PET-OMAD-S (machine-learned potential) predicts that ZrSi5Ge6 [Pmm2, #25] has an E_f of 0.13 eV per atom.
AM05 predicts that RuCoPdSi6 [Imm2] (remark: doubtful: it includes the strain energy of another functional's geometry) has an E_f of -0.46 eV per atom.
PBE gives MgPbSSe [P3m1, #156] an E_f of -0.81 eV per atom.
MACE-MPA-0 (machine-learned potential) predicts that Al3Ir [Pmm2, #25] has an E_f of -0.47 eV per atom.
PBEsol predicts that Ta5TiC6 [P-3m1, #164] has an E_f of -0.73 eV per atom.
PBE gives ZrPbS3 [Pnma, #62] an E_f of -1.15 eV per atom.
PBE gives Al3InNAs3 [Cm, #8] an E_f of -0.27 eV per atom.
r2SCAN gives zinc-blende SnC [F-43m] an E_f of 0.70 eV per atom.
SevenNet-l3i5 (machine-learned potential) predicts that GaPbCu6 [Pmm2, #25] has an E_f of 0.06 eV per atom.
PBE predicts that CrRuB [Pmma] has an E_f of -0.23 eV per atom.
AM05 gives Ni3Rb2S4 [Fmmm, #69] (remark: doubtful: it includes the strain energy of another functional's geometry) an E_f of -0.70 eV per atom.
MACE-MPA-0+D3(BJ) (machine-learned potential) predicts that Sn2YKO6 [Amm2, #38] has an E_f of -2.30 eV per atom.
PET-MAD-S 1.6 (machine-learned potential) predicts that RuZrB [P-62m, #189] has an E_f of -0.77 eV per atom.
r2SCAN+rVV10 predicts that ordered In0.4Ga0.6P [R3m, #160] (remark: doubtful: it includes the strain energy of another functional's geometry) has an E_f of -0.41 eV per atom.
LDA gives inverse perovskite BaLiF3 an E_f of -3.75 eV per atom.
PBE gives Na6CTe [P-6m2, #187] an E_f of 0.18 eV per atom.
r2SCAN+rVV10 gives L12 Pt3Ti [Pm-3m, #221] an E_f of -0.92 eV per atom.
r2SCAN gives Ni3In [I4/mmm, #139] (remark: doubtful: it includes the strain energy of another functional's geometry) an E_f of -0.03 eV per atom. In experiments on Ni3In (P63/mmc), the formation enthalpy is -47.1 kJ/mol (at 298 K).
PBEsol gives Sn4CuAg3 [P-3m1, #164] an E_f of -0.03 eV per atom.
AM05 gives NbTiC2 [R-3m, #166] (remark: doubtful: it includes the strain energy of another functional's geometry) an E_f of -0.82 eV per atom.
LDA predicts that CoNiRuTa [Pmmm, #47] has an E_f of -0.29 eV per atom.
r2SCAN+rVV10 gives Ba2TiSnO6 [P4/mmm] (remark: doubtful: it includes the strain energy of another functional's geometry) an E_f of -3.06 eV per atom.
PBE gives Au3CuI4 [R-3m] an E_f of 0.07 eV per atom.
PBE+U predicts that Zn3NiGe2O8 [Pmc21, #26] has an E_f of -1.82 eV per atom.